Computed values

Formula  Space group  Functional  Volume [Å³/atom]  lab value
Ag2AsTeS4  P1  r2SCAN+rVV10  24.8  -
V3Ni4P4  Pm  DFT-r2SCAN  12.4  -
IOCl  P21/c  r2SCAN+rVV10  24.1  -
KAcHfO4  I4mm  DFT-r2SCAN  15.6  -
LiMnSb  P4/nmm  DFT-r2SCAN  22.5  -
La6Sb2Te3S  C2/m  r2SCAN+rVV10  32.7  -
W2CoP3  C2/m  DFT-r2SCAN  13.9  -
InPSeS3  P1  r2SCAN+rVV10  25.0  -
HfMn11B  P1  DFT-r2SCAN  13.3  -
La3IrAu  P-1  DFT-r2SCAN  29.5  -
Mg5ZnIn  P4/mmm  DFT-r2SCAN  22.1  -
CePaV2O8  C2  r2SCAN+U  11.9  -
Rh3Pt5  I-4m2  DFT-r2SCAN  14.8  -
InZrTe  I4/mmm  DFT-r2SCAN  24.2  -
CaSc  P4/nmm  DFT-r2SCAN  32.9  -
Fe5O3F7  C2  r2SCAN+U  11.5  -
SrRh3BAs  Cmcm  DFT-r2SCAN  17.1  -
NiPd3Sb8  R-3  DFT-r2SCAN  22.5  -
Hf3Pt12Cu  P4/mmm  DFT-r2SCAN  15.7  -
CsTlNbBr6  C2/c  r2SCAN+rVV10  37.3  -
C22H8F8  P-1  r2SCAN+rVV10  10.2  volume = 10.79 Å³/atom (120 K, diffraction)
NiMn10N8  C2/m  DFT-r2SCAN  10.0  -
Eu5(BO3)3Cl  C2221  DFT-r2SCAN  14.4  -
La2Pd4In5  Fmmm  DFT-r2SCAN  22.8  -